{"compound": "Nb3Ta", "space_group": "Fm-3m, #225", "system": "(110)-oriented surface, t_film = 7.0 Å", "method": "DFT-PBEsol", "work function [eV]": 4.75}
{"compound": "Ga2InB2P5", "space_group": "I-4m2, #119", "system": "(100)-oriented surface, t_film = 7.2 Å", "method": "DFT-PBEsol", "work function [eV]": 4.75}
{"compound": "SnSTe", "space_group": "P3m1, #156", "system": "freestanding sheet, 1L", "method": "PBE+D3(BJ)", "remark": "doubtful", "work function [eV]": 4.75}
{"compound": "TaCr3CN3", "space_group": "P3m1, #156", "system": "(11-20)-oriented surface, t_film = 4.1 Å", "method": "DFT (r2SCAN)", "remark": "doubtful", "work function [eV]": 4.09}
{"compound": "MnVO4", "space_group": "Cmmm", "system": "(100) surface, 9.4 Å film", "method": "DFT (LDA)", "work function [eV]": 6.56}
{"compound": "Pb", "system": "(0001)-oriented slab, approx. thickness 15 Å, Sb instead of the outermost Pb", "method": "DFT (LDA)", "work function [eV]": 4.75}
{"compound": "Ti3HfN4", "space_group": "C2/m, #12", "system": "(010)-oriented surface, t_film = 6.1 Å", "method": "DFT-PBEsol", "work function [eV]": 3.30}
{"compound": "In5GaS6", "system": "Ge substituting for In (site 2 of 3) in a sheet, 1 in 15", "method": "DFT-PBEsol", "work function [eV]": 4.39}
{"compound": "PtRhO4", "space_group": "Cmmm, #65", "system": "(010)-oriented surface, t_film = 9.6 Å", "method": "WC", "work function [eV]": 6.70}
{"compound": "C", "space_group": "Fmmm, #69", "system": "freestanding sheet, N = 2 layers", "method": "DFT (LDA)", "work function [eV]": 4.41, "experiment": "C (P63/mmc): work function 4.8 eV (film, 7 layers, Kelvin probe force microscopy in ultra-high vacuum)"}
{"compound": "Mo2W5", "space_group": "Fmmm, #69", "system": "(100)-oriented surface, t_film = 6.3 Å", "method": "DFT-PBEsol", "remark": "doubtful: the cells may differ in a second way, such as a distortion that only some of them made, so their differences needn't come from the stated change", "work function [eV]": 4.31}
{"compound": "W2MoSi4Ge2", "space_group": "C2", "system": "(001) surface, 13.4 Å film", "method": "HSEsol", "work function [eV]": 4.35}
{"compound": "Ti2SiTe6", "space_group": "C2/m, #12", "system": "(010)-oriented surface, t_film = 5.4 Å", "method": "DFT-PBE", "work function [eV]": 4.83}
{"compound": "ZrPbPBr", "space_group": "Pmn21", "system": "sheet, 2 layers", "method": "PBE+D3(BJ)", "work function [eV]": 4.24}
{"compound": "fcc Sn", "system": "(111)-oriented surface, t_film = 10.9 Å", "method": "DFT-PBEsol", "work function [eV]": 4.22, "experiment": "Sn (phase not stated): work function 4.42 eV (polycrystal, less well substantiated, contact potential difference)"}
{"compound": "trigonal Te", "space_group": "P3121, #152", "system": "(0001)-oriented surface, t_film = 4.0 Å", "method": "HSEsol", "work function [eV]": 4.24, "experiment": "Te (P3121): work function 4.73 eV (thermal work function)"}
{"compound": "alpha-AgF2", "system": "freestanding sheet, N = 2 layers", "method": "PBEsol+D3(BJ)", "work function [eV]": 6.93}
{"compound": "Fe2As", "space_group": "P4/nmm, #129", "system": "(001)-oriented surface, t_film = 11.6 Å", "method": "DFT (r2SCAN)", "remark": "doubtful", "work function [eV]": 4.26}
{"compound": "Bi2Ca", "space_group": "Cmcm, #63", "system": "(001)-oriented surface, t_film = 9.0 Å", "method": "DFT-PBEsol", "work function [eV]": 3.62}
{"compound": "SnCdCu2", "space_group": "P-6m2, #187", "system": "(11-20)-oriented surface, t_film = 4.2 Å", "method": "DFT-PBE", "work function [eV]": 4.18}
{"compound": "WIrO5", "space_group": "Amm2, #38", "system": "(110)-oriented surface, t_film = 5.5 Å", "method": "DFT-PBE", "work function [eV]": 7.30}
{"compound": "WMoN2", "space_group": "P-6m2", "system": "(11-20) surface, 5.7 Å film", "method": "r2SCAN+rVV10", "work function [eV]": 4.57}
{"compound": "PdCoSi2", "space_group": "P21, #4", "system": "(001)-oriented surface, t_film = 9.3 Å", "method": "DFT-PBE", "work function [eV]": 4.73}
{"compound": "SnNiCu2", "space_group": "P21/m, #11", "system": "(010)-oriented surface, t_film = 4.3 Å", "method": "AM05", "work function [eV]": 4.45}